Calculated properties

DFT (PBEsol) gives a neutral gold-on-chromium antisite defect (Au_Cr) in CrAu2 in #139 (gold-rich, 24 atoms/cell) a formation energy of 0.26 eV.

OFR2 gives a neutral Pd vacancy (4-fold site) in Sr2PtPd3Ga4 in P-4m2 (30-atom cell, from the pure elements) (remark: doubtful: it includes the strain energy of another functional's geometry) a formation energy of 1.16 eV.

DFT (PBEsol) predicts that HfPd5Zn in #123 has an average DOS within approximately ±0.4 eV of the Fermi level of 0.613 states/eV per atom.

PET-OMat-S (machine-learned potential) gives Ru4AuAl5 in P4/mmm a lowest zone-centre optic mode frequency (negative when imaginary) of 57.32 cm-1.

DFT (PBEsol) predicts that the (100) surface of Rh4Ni3Ge in I4/mmm (9.5 Å film) has an average distance from each atom to its closest neighbor of 2.497 Å, a slab thickness d between the centres of the outermost atoms of 7.899 Å and a shortest interatomic distance d_min of 2.444 Å.

DFT (PBEsol) gives the (010) surface of MgCd2Se3 in #44 (6.4 Å thick film) a surface energy per unit area of 0.38 J m-2.

r2SCAN meta-GGA predicts that Cr15Co in #221 (remark: doubtful) has an average DOS within approximately ±0.4 eV of the Fermi level of 0.348 states/eV per atom, a spin polarization ratio near the Fermi energy of 62.98 % and a largest atomic spin magnetic moment of 2.622 μB.

vdW-DF3-opt1 predicts that the (10-10) surface of Rh2Au3Zn4 in P-3m1 (3.7 Å film) (remark: doubtful: it includes the strain energy of another functional's geometry) has a surface energy per unit area of 1.54 J m-2.

r2SCAN meta-GGA gives Cu4Bi4Hf2O8Se3S in #38 a V/N of 15.1 Å3/atom.

PBEsol+DMFT predicts that C14 NbCo2 in P63/mmc has a maximum long-time d-shell magnetic moment in the paramagnetic phase of 0.399 μB and a highest instantaneous on-site magnetic moment of the d electrons of 1.766 μB.

DFT (PBEsol) gives the (110) surface of NbAu in #123 (6.0 Å thick film) an average DOS within approximately ±0.2 eV of the Fermi level of 0.955 states/eV per atom.

DFT (PBEsol) predicts that neutral oxygen at an interstitial site (O_i) in Ca2PdCuP2 in #187 (supercell size: 24 atoms) has an average DOS within approximately ±0.4 eV of the Fermi level of 0.226 states/eV per atom.

HSE06 hybrid DFT gives the (11-20) surface of MgY2CoO6 in #148 (8.1 Å thick film) a computed E_g of 2.48 eV.

BEEF-vdW gives a substitutional tungsten impurity at the zinc site (W_Zn) in spinel zinc gallate (1/4 substitution) (remark: doubtful: the moment doesn't fit the electron count, so bands are partly filled on this k-mesh) a net μ_spin per cell of 3.208 μB and a largest atomic spin magnetic moment of 2.302 μB.

DFT (PBEsol) gives ZrMoGe in Pnma a ΔE_f of -0.65 eV/atom.

r2SCAN meta-GGA gives a neutral Cu-on-Se antisite (3-fold site) in Pt4CuSe8 in R-3m (26-atom cell, from the pure elements) a formation energy of 2.30 eV.

r2SCAN+rVV10 predicts that the (110) surface of VW3Cr4 in P4/mmm (6.3 Å film) has a work function φ of 5.02 eV.

r2SCAN meta-GGA predicts that a substitutional lithium impurity at the silver site (Li_Ag) (site 1 of 4) in Ba3Ag8 in #71 (1/24 substitution) has an average DOS within approximately ±0.4 eV of the Fermi level of 0.374 states/eV per atom.

PET-MAD-S 1.6 (machine-learned potential) gives Ag4CuZn5 in #123 (remark: without LO-TO splitting) a highest Γ-point phonon frequency of 183 cm-1.

DD-RSH-CAM gives a neutral O vacancy in SrZnO2 in P3121 (36-atom cell) a computed maximum bandgap in the neighbourhood of the Fermi energy of 3.843 eV and a computed gap between the highest occupied and lowest unoccupied levels of 3.843 eV. Experimentally, SrZnO2 (Pnma) has a band gap of 3.95 eV (nanostructure, optical absorption edge).

r2SCAN+rVV10 gives a neutral missing silver atom (v_Ag) (site 2 of 2) in Ag2MnAlS4 in #82 (32-atom cell, μ_i = μ_i(pure element)) a formation energy of 1.28 eV.

r2SCAN meta-GGA gives AgAlSeS in #24 a hole conductivity effective mass (directional harmonic mean) of 1.043 m0.

WC predicts that the (11-20) surface of Ga3BN2P2 in #156 (6.7 Å thick film) (remark: doubtful: it includes the strain energy of another functional's geometry) has a surface energy per unit area of 0.67 J m-2.

DFT (PBEsol) gives the (010) surface of La2RuFeSi4 in #38 (4.2 Å thick film) an average distance from each atom to its closest neighbor of 2.399 Å, a slab thickness d between the centres of the outermost atoms of 3.459 Å and a shortest interatomic distance d_min of 2.349 Å.